Calculated properties

## orthorhombic Mn3CdO6 (Cmmm)
PBE+U results
lattice constant a: 7.091 Å
lattice constant b: 10.17 Å
lattice constant c: 3.165 Å

## tetragonal NaLaZr2O6 (I-42m), -3% biaxial strain in the (001) plane
PBE results
lattice constant a: 5.563 Å
lattice constant c: 8.568 Å
density: 5.516 g/cm³
mean distance to the nearest neighbour: 2.173 Å
shortest distance from Na to its first shell of neighbours: 2.684 Å
longest distance from Na to its first shell of neighbours: 2.781 Å

## orthorhombic Ti2CuAl (Cmmm), +3.6% uniaxial strain along [100]
r²SCAN results
lattice constant a: 5.594 Å
lattice constant b: 7.638 Å
lattice constant c: 2.850 Å
density: 5.081 g/cm³
mean distance to the nearest neighbour: 2.763 Å
shortest distance from Ti to its first shell of neighbours: 2.763 Å

## chalcopyrite CuInS2, +0.75% uniaxial strain along [110]
PBEsol results
lattice constant a: 5.509 Å
lattice constant c: 11.00 Å
density: 4.825 g/cm³
mean distance to the nearest neighbour: 2.339 Å
shortest distance from In to its first shell of neighbours: 2.485 Å
longest distance from In to its first shell of neighbours: 2.487 Å
expt.: unstrained CuInS2 (I-42d): a = 5.523, c = 11.125 Å (single crystal, powder X-ray diffraction); unstrained CuInS2 (chalcopyrite, I-42d): density 4.75 g/cm³

## KLaRu2O6 (Amm2)
PBEsol results
lattice constant a: 7.354 Å
lattice constant b: 3.217 Å
lattice constant c: 10.14 Å
density: 6.589 g/cm³
mean distance to the nearest neighbour: 2.075 Å
shortest distance from O to its first shell of neighbours: 1.846 Å

## rhombohedral SnSiGe2 (R-3m), +0.75% biaxial strain in the (0001) plane
PBE results
lattice constant a: 4.179 Å
lattice constant c: 41.48 Å
density: 4.637 g/cm³
mean distance to the nearest neighbour: 2.526 Å
shortest distance from Ge to its first shell of neighbours: 2.444 Å
longest distance from Ge to its first shell of neighbours: 2.676 Å

## orthorhombic HfTiGe2 (Cmmm)
PBEsol results
lattice constant a: 3.799 Å
lattice constant b: 4.763 Å
lattice constant c: 7.474 Å
density: 9.127 g/cm³
mean distance to the nearest neighbour: 2.634 Å
shortest distance from Hf to its first shell of neighbours: 2.727 Å

## trigonal CdZnO2 (P3m1), +1.5% uniaxial strain along [0001]
PBEsol results
lattice constant a: 3.364 Å
lattice constant c: 17.12 Å
density: 6.228 g/cm³
mean distance to the nearest neighbour: 2.052 Å
shortest distance from Zn to its first shell of neighbours: 1.944 Å
longest distance from Zn to its first shell of neighbours: 2.033 Å

## In4N3As (Amm2)
PBE results
lattice constant a: 3.709 Å
lattice constant b: 7.621 Å
lattice constant c: 10.80 Å
density: 6.269 g/cm³
mean distance to the nearest neighbour: 2.259 Å
shortest distance from As to its first shell of neighbours: 2.532 Å

## tetragonal TiTaO4 (P-4m2), at 4 GPa
PBEsol results
lattice constant a: 3.443 Å
lattice constant c: 4.990 Å
density: 8.219 g/cm³
mean distance to the nearest neighbour: 1.975 Å
shortest distance from Ti to its first shell of neighbours: 1.984 Å
longest distance from Ti to its first shell of neighbours: 1.984 Å

## W2Mo2Se7Te (P3m1), -1.5% biaxial strain in the (0001) plane
PBE+D3(BJ) results
lattice constant a: 3.255 Å
lattice constant c: 25.93 Å
density: 8.651 g/cm³
mean distance to the nearest neighbour: 2.540 Å
shortest distance from Mo to its first shell of neighbours: 2.514 Å
longest distance from Mo to its first shell of neighbours: 2.695 Å

## hexagonal WReTe4 (P-6m2), at 4.5 GPa
rev-vdW-DF2 results
lattice constant a: 3.484 Å
lattice constant c: 13.28 Å
density: 10.47 g/cm³
mean distance to the nearest neighbour: 2.702 Å
shortest distance from W to its first shell of neighbours: 2.719 Å
longest distance from W to its first shell of neighbours: 2.719 Å

## Mn2AsP2 (P63/mmc), +0.75% biaxial strain in the (11-20) plane
rev-vdW-DF2 results
lattice constant a: 2.989 Å
lattice constant c: 16.96 Å
density: 6.289 g/cm³
mean distance to the nearest neighbour: 2.301 Å
shortest distance from As to its first shell of neighbours: 2.465 Å
longest distance from As to its first shell of neighbours: 2.474 Å

## monoclinic Cd3ZnSe4 (Pm), at 2 GPa
PBEsol results
lattice constant a: 6.845 Å
lattice constant b: 4.159 Å
lattice constant c: 7.248 Å
density: 5.782 g/cm³
mean distance to the nearest neighbour: 2.513 Å
shortest distance from Zn to its first shell of neighbours: 2.424 Å

## rhombohedral BaTiO3 (R3m), +1% biaxial strain in the (0001) plane
PBE results
lattice constant a: 5.806 Å
lattice constant c: 7.081 Å
density: 5.620 g/cm³
mean distance to the nearest neighbour: 2.056 Å
shortest distance from O to its first shell of neighbours: 1.869 Å
longest distance from O to its first shell of neighbours: 1.869 Å
expt.: unstrained BaTiO3 (R3m): a = 5.655, c = 6.953 Å (diffraction); unstrained BaTiO3 (perovskite type): density 6.039 g/cm³ (X-ray cell volume)

## rhombohedral NiAl (R-3m)
PBE results
lattice constant a: 2.731 Å
lattice constant c: 11.71 Å
density: 5.643 g/cm³
mean distance to the nearest neighbour: 2.509 Å
shortest distance from Al to its first shell of neighbours: 2.509 Å
longest distance from Al to its first shell of neighbours: 2.731 Å
expt.: NiAl (Pm-3m): density 5.86 g/cm³